DFT results

Ge3Sn2S2Te3 in R3m; B1WC; calculated minimum direct band gap 0.942 eV
MgO in Fm-3m; optPBE-vdW; calculated minimum direct band gap 4.732 eV; vs experiment: band gap = 7.8 eV (magnesia)
PbSnTeSe in Pmm2, -0.5% uniaxial strain parallel to [100]; HSE; calculated minimum direct band gap 0.267 eV; E_strain 0.124 meV atom⁻¹; applied uniaxial stress (σ > 0 for tension) -0.245 GPa
bcc argon; r²SCAN; calculated minimum direct band gap 9.505 eV; vs experiment: Ar (fcc, Fm-3m): band gap = 14.2 eV
C₃I₃As₃ in R3̄c, 3 GPa; DD-r²SCANH; calculated minimum direct band gap 1.795 eV
Ga₇N₂P₅ in I4̄m2, +1.5% uniaxial strain parallel to [001]; HSE; calculated minimum direct band gap 1.138 eV
C₅H₅ClIN in P2₁/m, -0.75% uniaxial strain parallel to [001]; rVV10; calculated minimum direct band gap 2.021 eV
Al₃Ga₄N₄P₃ in Imm2; HSE; calculated minimum direct band gap 0.836 eV
Hg₂Cd₄S₃Se₃ in P3m1, +1.6% biaxial strain parallel to (0001), zero out-of-plane strain; GW (G0W0@r²SCAN); calculated minimum direct band gap 0.740 eV
C₄₆H₄₄N₆S₂ in P1̄; HSE06+D3(BJ); calculated minimum direct band gap 1.265 eV
BaZrO3 in I4/mcm, +6.75% shear strain between [100] and [001]; HSE; calculated minimum direct band gap 4.576 eV; median of the optical transition energies 9.861 eV; vs experiment: unstrained BaZrO3 (cubic perovskite, Pm-3m): smallest direct gap = 4.89 eV (UV-visible transmittance)
Zr₃GeO₈ in I4̄2m, 3 GPa; GGA-PBEsol; calculated minimum direct band gap 4.229 eV
ScTiTaO₆ in P3̄1c; MN15; calculated minimum direct band gap 6.716 eV
CsAlTe₂ in Immm, 6 GPa; r²SCAN; calculated minimum direct band gap 1.997 eV
PbBeZn₂S₄ in P3m1; r²SCAN; calculated minimum direct band gap 1.388 eV
Al₃BAs₄ in Cm; AM05; calculated minimum direct band gap 0.828 eV